Task: estimate the CHGNet 0.3.0 (machine-learned potential) result for a (010) slab of Sr₂PdO₃ [Immm, No. 71] (film 6.0 angstroms in thickness).
Answer: E_surf 0.70 J m-2

Q: What does MACE-MPA-0 (machine-learned potential) give for a (110) slab of tetragonal IrV (film 7.7 angstroms in thickness)?
A: The E_surf is 2.88 J m-2.

Task: estimate the PET-OMAD-S (machine-learned potential) result for TiSnS4 [F222].
Answer: cell volume per atom 23.8 Å³ per atom

Q: What does GGA-PBE give for a substitutional phosphorus impurity at the sulfur site (site 6 of 6) in Cd₂ZnS₃ [P3m1, No. 156] (5.56% P-doped)?
A: The a is 4.051 Å, the cell length c is 20.20 Å, the mean dopant-site bond length (CN = 4) is 2.507 Å and the volumetric strain based on volume per atom is -0.045 %.

Task: estimate the rev-vdW-DF2 result for Mn2InB2 [Cmmm].
Answer: D(E) averaged from about 0.2 eV below to about 0.2 eV above EF 0.694 states/eV per atom

Task: estimate the GGA-PBE result for a neutral Co vacancy in MnCoF4 [Cmm2] (24-atom cell) (remark: doubtful: the moment doesn't fit the electron count, so bands are partly filled on this k-mesh).
Answer: net μ_spin per cell 1.8 μB and largest local spin magnetic moment μ_spin 4.444 μB

Q: What does PBEsol+D3(BJ) give for B1 MgSe?
A: The average high-frequency dielectric constant is 6.746.
Measurements on MgSe (Fm-3m) find an electronic permittivity of 5.95 (rock-salt).

Task: estimate the GGA-PBEsol result for a (112̄0) slab of Ca₂NBr [R3̄m, No. 166] (film 5.5 angstroms in thickness).
Answer: EA 2.32 eV

Q: What does GGA-PBE give for a (110) slab of FeAl [Pm3̄m, No. 221] (film 4.1 angstroms in thickness)?
A: The total magnetic moment per atom is 1.10 μ_B/atom.

Task: estimate the HSE06@PBE result for a (001) slab of In₂O₃ [C2/c, No. 15] (film 7.9 angstroms in thickness).
Answer: computed min. direct gap 2.849 eV
As measured, bulk In2O3 (cubic, Ia-3) has a band gap of 2.8 eV.

Task: estimate the LDA result for the (001) surface of CdSb [Pbca] (4.4 Å film).
Answer: E_vac − E_VBM 4.67 eV

Q: What does GGA-PBE give for a sheet of HfVS4 [P2/m] (2 layers)?
A: The total magnetic moment per atom is 0.17 μ_B/atom.

Q: What does r²SCAN give for a neutral In interstitial in InAlO3 [R3m] (35-atom cell) (remark: doubtful)?
A: The net μ_spin per cell is 1 μB.

Q: What does GGA-PBE give for a sheet of Fe₂AsPTe₆?
A: The mean nearest-neighbour (NN) spacing is 2.509 Å, the thickness d from the bottommost to the topmost atom is 3.040 Å, the a is 6.747 Å, the mean nearest-neighbour distance of P is 2.323 Å and the mean nearest-neighbour distance of As is 2.323 Å.

Task: estimate the r²SCAN result for a neutral hafnium-site vacancy (site 2 of 2) in Hf₃CN₂ [C2/m, No. 12] (30-atom host supercell).
Answer: average outward breathing displacement of the defect's nearest neighbours 0.113 Å and maximum host-atom displacement 0.138 Å

Q: What does GGA-PBEsol give for a neutral Si-on-Ge antisite (site 2 of 4) in Pt2GeSi [Pm] (32-atom cell, from the pure elements)?
A: The ΔEf is -0.34 eV.

Task: estimate the GGA-PBEsol result for the (100) surface of CdZn2S2Se [Imm2] (3.9 Å film).
Answer: E_vac − E_VBM 5.81 eV

Q: What does GGA-PBEsol give for a (001) slab of m-ZrO₂ (film 10.6 angstroms in thickness)?
A: The E_vac − E_VBM is 7.16 eV.

Task: estimate the HSE06@PBE result for Mo₂S₃Se [Pmm2, No. 25].
Answer: computed largest eigenvalue gap in the neighborhood of the Fermi level 1.239 eV and computed energy gap between occupied and unoccupied states 1.239 eV
As measured, Mo2S3Se (alloy, P63/mmc) has an optical gap of 1.79 eV (1 layer, photoluminescence).

Q: What does LDA give for Sn₂S₃Se [R3̄m, No. 166]?
A: The cell volume per atom is 23.2 Å³ per atom.

Q: What does r²SCAN give for a neutral selenium-site vacancy (site 5 of 6) in HfTaSe₃Te [Pm, No. 6] (24-atom host supercell)?
A: The D(E) averaged from about 0.4 eV below to about 0.4 eV above EF is 0.353 states/eV per atom.

Q: What does GGA-PBEsol give for the (110) surface of Fe3Ni [Fm-3m] (6.0 Å film)?
A: The mean nearest-neighbour (NN) spacing is 2.399 Å, the slab thickness between the outermost nuclei is 3.955 Å and the shortest interatomic distance is 2.376 Å.

Q: What does PET-OMat-S (machine-learned potential) give for HfZr₂Ni₃Al₃ [Amm2, No. 38]?
A: The cell volume per atom is 15.9 Å³ per atom.

Q: What does GGA-PBE give for a (001) slab of HfZr₂N₃ [I4/mmm, No. 139] (film 20.4 angstroms in thickness)?
A: The work function φ is 2.07 eV.

Task: estimate the GGA-PBEsol result for a (010) slab of LiBC₅ [Amm2, No. 38] (film 3.8 angstroms in thickness).
Answer: D(E) averaged from about 0.2 eV below to about 0.2 eV above EF 0.167 states/eV per atom

Q: What does r²SCAN give for a (001) slab of Ag₂CO₃ [P2₁/m, No. 11] (film 15.0 angstroms in thickness)?
A: The EA is 5.27 eV.

Q: What does GGA-PBEsol give for AlIn [P4/mmm]?
A: The c-axis resistivity–mean free path product is 5.011 10⁻¹⁶ Ω m².

Q: What does GGA-PBE give for a neutral yttrium-on-gold antisite defect in YAu₄Ag [F4̄3m, No. 216] (24-atom host supercell)?
A: The D(E) averaged from about 0.4 eV below to about 0.4 eV above EF is 0.420 states/eV per atom.

Task: estimate the LDA result for K₅Cl₃Br₂ [C2/m, No. 12] (remark: doubtful: it includes the strain energy of another functional's geometry).
Answer: enthalpy of formation -2.04 eV per atom

Task: estimate the MEAM (force field) result for a (111) slab of L12 Cu₃Pt (film 8.6 angstroms in thickness).
Answer: E_surf 1.37 J m-2

Task: estimate the GGA-PBEsol result for a substitutional ruthenium impurity at the cobalt site (next to 9 Co and 3 Pd) in Co₅Pd [R32, No. 155] (1 out of 20).
Answer: a 4.390 Å, cell length c 12.19 Å, mean dopant-site bond length (CN = 12) 2.543 Å and volumetric strain based on volume per atom 1.383 %

Q: What does GGA-PBE give for the (100) surface of ZrNiGe2 [Pmn21] (7.9 Å film)?
A: The work function φ is 4.07 eV.